Within HSEsol, O3-NaScO2 in R-3m (P = 4 GPa) is found to have a calculated lowest direct band-gap energy E_dir of 6.565 eV.

Li3Sb in Fm-3m (+0.5% uniaxial strain along [111]) was studied in DFT-r2SCAN, where its cell volume per atom equals 17.5 Å3/atom. When unstrained Li3Sb (Fm-3m) is measured, the volume is 17.64 Å³/atom (diffraction).

Within DFT-r2SCAN, C15 YIr2 is found to have a cell volume per atom of 17.9 Å3/atom. When it is measured, the volume is 17.75 Å³/atom (diffraction).

Within PBEsol on HSE06 bands with spin–orbit coupling, wurtzite BP in P63mc (+3% uniaxial strain along [0001]) (remark: doubtful) is found to have a μ_n (directional avg., T = 300 K) of 3050 cm2/V·s, a μ_e along the stress axis at 300 K of 4133 cm2/V·s, an average μ_e perpendicular to the stress direction at T = 300 K of 2508 cm2/V·s, a directionally averaged hole mobility at 300 K of 1874 cm2/V·s, a hole mobility parallel to the applied stress at 300 K of 1452 cm2/V·s and a mean hole mobility transverse to the applied stress at 300 K of 2086 cm2/V·s. Measurements on unstrained BP (sphalerite, low-temperature, F-43m) find a hole mobility of 70 cm²/(V s) (298 K). Measurements on unstrained BP (zincblende, F-43m) find an electron mobility of 40 cm²/(V s) (300 K, approximate).

HfWAlC in P-6m2 was studied in DFT-r2SCAN, where its E_form equals -0.41 eV/atom.

Within DFT (LDA), NaN3 in R-3m (P = 7.5 GPa) is found to have a conduction-band effective mass of 1.35 mₑ.

fcc Ti was studied in MEAM (force field), where its cell volume per atom equals 17.6 Å3/atom. Experiment gives Ti (P63/mmc) a volume of 17.64 Å³/atom (diffraction).

Within DFT-r2SCAN, epsilon-Ti2N is found to have a ρλ product along [001] of 7.356 10⁻¹⁶ Ω m².

Within MS2, LaB6 in Pm-3m is found to have a density of states within about 0.2 eV of the Fermi energy of 0.130 states/eV per atom.

CdSe in Fm-3m was studied in PET-MAD-S 1.6 (machine-learned potential), where its E_form equals -0.66 eV/atom. In the lab, CdSe (P63mc) shows a formation enthalpy of -140 kJ/mol, or -0.75 eV/atom (298 K, thermochemical tables).

Within PET-OMAD-S (machine-learned potential), rock-salt BaS in Fm-3m (-2% (001) biaxial strain) is found to have a cell volume per atom of 30.9 Å3/atom. When unstrained BaS (Fm-3m) is measured, the volume is 32.58 Å³/atom (diffraction).

ZrNbCN in P3m1 was studied in DFT-PBE, where its density of states within about 0.2 eV of the Fermi energy equals 0.204 states/eV per atom and its average v_F equals 4.713 10⁵ m/s.

Within DFT-PBEsol, In2AlAs3 in I-4m2 is found to have an elastic-constant Debye temperature T_D of 272.7 K.

Within DFT-PBEsol, BaZn in Pm-3m (on the lattice of BaCd) is found to have an average nearest-neighbor distance of 3.594 Å and an average distance from the Zn site to its 8 nearest neighbors of 3.594 Å.

chalcopyrite LiGaTe2 in I-42d (P = 0.5 GPa) was studied in optB88-vdW, where its harmonic mean of the directional hole effective masses equals 0.315 mₑ.

Within DFT-PBEsol, InGaN2 in P-4m2 is found to have a cell parameter a of 3.336 Å, a unit-cell parameter c of 4.784 Å, a calculated density of 6.627 g/cc and an average nearest-neighbor distance of 2.014 Å.

ScAg2In in Fm-3m was studied in DFT-PBEsol, where its single-crystal elastic constant C44 equals 66.98 GPa and its polycrystalline Poisson's ratio ν (Hill average) equals 0.363.

LiCu in P4/mmm was studied in DFT-PBE, where its cell volume per atom equals 13.0 Å3/atom.

Mo was studied in DFT-r2SCAN, where its density of states within about 0.2 eV of the Fermi energy equals 0.565 states/eV per atom, its average v_F equals 8.281 10⁵ m/s, its directionally averaged bare plasma frequency equals 8.665 eV and its ρ_0λ averaged over transport directions equals 6.246 10⁻¹⁶ Ω m². As measured, it has a plasma energy of 7.2 eV (295 K, Drude fit). As measured, Mo (Im-3m) has a product of resistivity and mean free path of 7.7 10⁻¹⁶ Ω m² (film, 295 K, by Fuchs' model, Fuchs-Sondheimer fit of resistivity against thickness).

B1 NaBr was studied in DFT-PBE, where its harmonic mean of the directional hole effective masses equals 1.054 mₑ, its VRH shear modulus G equals 11.24 GPa, its Young's modulus (Voigt–Reuss–Hill average) equals 28.27 GPa, its single-crystal elastic constant C11 equals 38.47 GPa and its single-crystal elastic constant C12 equals 9.88 GPa. In the lab, it shows a shear modulus of 11.57 GPa (rock salt, 295 K, Hill average of single-crystal constants, ultrasonic pulse), a Young's modulus of 29 GPa, a C11 of 38.7 GPa (rock-salt, single crystal, 293 K) and a C12 of 9.86 GPa (NaCl type, single crystal, 4.2 K).

Within vdW-DF2, body-centered cubic Na is found to have a density of states within about 0.2 eV of the Fermi energy of 0.423 states/eV per atom, an average v_F of 11.52 10⁵ m/s, a directionally averaged bare plasma frequency of 6.287 eV and a ρ_0λ averaged over transport directions of 13.74 10⁻¹⁶ Ω m². Measurements on Na (Im-3m) find a plasma energy of 5.91 eV (from optical plasma edge, core polarisation neglected).

Within MACE-MPA-0+D3(BJ) (machine-learned potential), Al3BN2P2 in P-4m2 (uniaxial strain ε = +2.4% along [001]) is found to have a cell volume per atom of 12.8 Å3/atom.

Within DFT-HSE06, beta-HGaO2 is found to have a calculated lowest direct band-gap energy E_dir of 5.280 eV. Experiment gives HGaO2 (Pnma) a band gap of 4.9 eV (nanostructure, UV-vis absorption).

TaMoN2 in P-6m2 was studied in DFT-PBEsol (remark: doubtful), where its room-temperature resistivity equals 33.5 uOhm cm.